Formula, Space group, System, Functional, Result, experiment
orthorhombic Si2CSn, #42, [001] axis strained uniaxially by -1%, DFT (PBEsol), "shear modulus (Hill average) 51.97 GPa; Young's modulus (Hill average) 133.2 GPa; energy relative to the unstrained cell 0.811 meV/atom; uniaxial stress, positive in tension -1.385 GPa; Poisson's ratio (Hill average) 0.282; longitudinal speed of sound in a polycrystal 6.381 km/s", -
rhombohedral Ba2CuO2Cl, #166, -, PET-OMAD-S (machine-learned potential), shear modulus (Hill average) 13.50 GPa; Young's modulus (Hill average) 36.72 GPa; elastic constant C11 69.27 GPa; elastic constant C12 38.79 GPa; elastic constant C13 30.64 GPa; elastic constant C33 58.61 GPa, -
rhombohedral InAlNSb, #160, -, SevenNet-l3i5 (machine-learned potential), shear modulus (Hill average) 14.56 GPa; Young's modulus (Hill average) 40.55 GPa; elastic constant C11 76.29 GPa; elastic constant C12 51.22 GPa; elastic constant C13 53.05 GPa; elastic constant C33 105.5 GPa, -
LaSe, Fm-3m, on the lattice of LaS, PET-OMAD-S (machine-learned potential), shear modulus (Hill average) 25.41 GPa; Young's modulus (Hill average) 70.85 GPa; elastic constant C11 270.6 GPa; elastic constant C12 32.39 GPa; elastic constant C44 1.40 GPa; Poisson's ratio (Hill average) 0.394, -
cubic HfPtSi, #216, -1.5% equibiaxial strain in (111), DFT (PBEsol), "shear modulus (Hill average) 72.03 GPa; Young's modulus (Hill average) 191.6 GPa; energy relative to the unstrained cell 8.648 meV/atom; mean in-plane stress, positive in tension -4.738 GPa; Poisson's ratio (Hill average) 0.330", -
γ-CuBr, F-43m, -, DFT (PBEsol), shear modulus (Hill average) 12.52 GPa; Young's modulus (Hill average) 34.91 GPa; elastic constant C11 64.06 GPa; elastic constant C12 50.12 GPa; elastic constant C44 18.53 GPa, "C11 = 43.5 GPa, C12 = 34.9 GPa, C44 = 14.7 GPa"
rhombohedral InGaN2, #160, [0001] axis strained uniaxially by +1.5%, DFT (PBEsol), shear modulus (Hill average) 70.72 GPa; Young's modulus (Hill average) 183.2 GPa; elastic constant C11 259.4 GPa; elastic constant C12 97.42 GPa; elastic constant C13 79.50 GPa; elastic constant C33 315.2 GPa, -
HfZrTi2N4, Cmmm, -, PET-OMat-S (machine-learned potential), shear modulus (Hill average) 137.6 GPa; Young's modulus (Hill average) 351.1 GPa; Poisson's ratio (Hill average) 0.276; longitudinal speed of sound in a polycrystal 7.441 km/s; transverse speed of sound in a polycrystal 4.142 km/s; elastic Debye temperature 619.3 K, -
KF, Fm-3m, -, DFT (PBEsol), shear modulus (Hill average) 18.32 GPa; Young's modulus (Hill average) 46.58 GPa; elastic constant C11 71.99 GPa; elastic constant C12 14.97 GPa; elastic constant C44 13.52 GPa, "shear modulus = 16.4 GPa (single crystal, Voigt-Reuss-Hill average of single-crystal constants), Young's modulus = 41 GPa, C11 = 64.9 GPa (single crystal, 300 K), C12 = 14.6 GPa (NaCl structure, single crystal, 298 K, adiabatic, ultrasonic), C44 = 12.5 GPa (cubic, single crystal, 298 K)"
chalcopyrite GaInAs2, -, -, r2SCAN meta-GGA, shear modulus (Hill average) 37.01 GPa; Young's modulus (Hill average) 93.45 GPa; elastic constant C11 99.87 GPa; elastic constant C12 48.75 GPa; elastic constant C13 48.90 GPa, -
NbIr, P4/mmm, -, PET-OMAD-S (machine-learned potential), shear modulus (Hill average) 92.66 GPa; Young's modulus (Hill average) 247.7 GPa; elastic constant C11 395.6 GPa; elastic constant C12 126.0 GPa; elastic constant C13 212.3 GPa; elastic constant C33 401.3 GPa, Young's modulus = 268 GPa (L1_0)
Ti2PtAl, P3m1, -, PET-MAD-S 1.6 (machine-learned potential), shear modulus (Hill average) 29.69 GPa; Young's modulus (Hill average) 82.72 GPa; elastic constant C11 144.5 GPa; elastic constant C12 125.4 GPa; elastic constant C13 91.67 GPa; elastic constant C33 273.6 GPa, -
rock-salt BaTe, Fm-3m, at 2 GPa, DFT (PBEsol), shear modulus (Hill average) 19.49 GPa; Young's modulus (Hill average) 50.44 GPa; elastic constant C11 101.5 GPa; elastic constant C12 10.52 GPa; elastic constant C44 10.13 GPa, -
trigonal TiHfCAs, #156, -, PET-MAD-S 1.6 (machine-learned potential), shear modulus (Hill average) 82.46 GPa; Young's modulus (Hill average) 208.4 GPa; elastic constant C11 245.0 GPa; elastic constant C12 62.68 GPa; elastic constant C13 105.9 GPa; elastic constant C33 304.3 GPa, -
tetragonal NbAl, #141, -, PET-OMAD-S (machine-learned potential), shear modulus (Hill average) 56.47 GPa; Young's modulus (Hill average) 148.6 GPa; elastic constant C11 185.6 GPa; elastic constant C12 145.9 GPa; elastic constant C13 71.23 GPa; elastic constant C33 261.7 GPa, -
NbV, Pm-3m, -, PET-OMAD-S (machine-learned potential), shear modulus (Hill average) 13.87 GPa; Young's modulus (Hill average) 40.38 GPa; highest zone-centre vibration of the computed cell 250.2 cm⁻¹; energy of mixing from V and Nb in the Im-3m structure 44.02 meV/atom; Poisson's ratio (Hill average) 0.456, "NbV (alloy, Im-3m): shear modulus = 39.7 GPa (Hill average of constants from in-situ neutron diffraction), Young's modulus = 109.7 GPa (Hill average of constants from in-situ neutron diffraction), Poisson's ratio = 0.381 (Hill average of constants from in-situ neutron diffraction)"
trigonal Al2NP, #156, -, DFT (PBEsol), shear modulus (Hill average) 55.41 GPa; Young's modulus (Hill average) 143.5 GPa; elastic constant C11 185.1 GPa; elastic constant C12 80.54 GPa; elastic constant C13 68.66 GPa; elastic constant C33 250.7 GPa, -
cubic Na8SO3, #221, -, DFT (PBE), shear modulus (Hill average) 22.38 GPa; Young's modulus (Hill average) 56.27 GPa; highest zone-centre vibration of the computed cell 319.5 cm⁻¹; energy of mixing from Na2O and Na2S in the Fm-3m structure 58.39 meV/atom; Poisson's ratio (Hill average) 0.257; longitudinal speed of sound in a polycrystal 5.612 km/s, -
wurtzite magnesium sulfide, #186, -, DFT (PBEsol), shear modulus (Hill average) 17.74 GPa; Young's modulus (Hill average) 48.28 GPa; elastic constant C11 84.47 GPa; elastic constant C12 49.91 GPa; elastic constant C13 43.80 GPa, -
ScCu2Al, Fm-3m, -, PET-OMAD-S (machine-learned potential), shear modulus (Hill average) 45.16 GPa; Young's modulus (Hill average) 118.8 GPa; elastic constant C11 142.0 GPa; elastic constant C12 89.67 GPa; elastic constant C44 65.07 GPa; Poisson's ratio (Hill average) 0.315, -
rhombohedral KRhO2, #166, -, DFT (PBEsol), shear modulus (Hill average) 73.19 GPa; Young's modulus (Hill average) 184.8 GPa; elastic constant C11 280.1 GPa; elastic constant C12 80.81 GPa; elastic constant C13 72.38 GPa, -
B1 hafnium nitride, -, -, PET-OMAD-S (machine-learned potential), shear modulus (Hill average) 159.6 GPa; Young's modulus (Hill average) 398.4 GPa; elastic constant C11 582.5 GPa; elastic constant C12 104.3 GPa; elastic constant C44 121.1 GPa; highest zone-centre vibration of the computed cell 518.1 cm⁻¹, "shear modulus = 141 GPa (isotropic average), Young's modulus = 411 GPa (rock salt), C11 = 679 GPa (rock salt), C12 = 119 GPa (rock salt), C44 = 150 GPa (295 K, neutron scattering)"
monoclinic B2NP, #8, [010] axis strained uniaxially by +1.5%, PBE+D3(BJ), "shear modulus (Hill average) 114.7 GPa; Young's modulus (Hill average) 284.9 GPa; energy relative to the unstrained cell 3.467 meV/atom; uniaxial stress, positive in tension 7.936 GPa; Poisson's ratio (Hill average) 0.242", -
GaAlP2, P-4m2, -, DFT (PBEsol), shear modulus (Hill average) 49.07 GPa; Young's modulus (Hill average) 123.6 GPa; elastic constant C11 160.5 GPa; elastic constant C12 33.54 GPa; elastic constant C13 63.07 GPa, -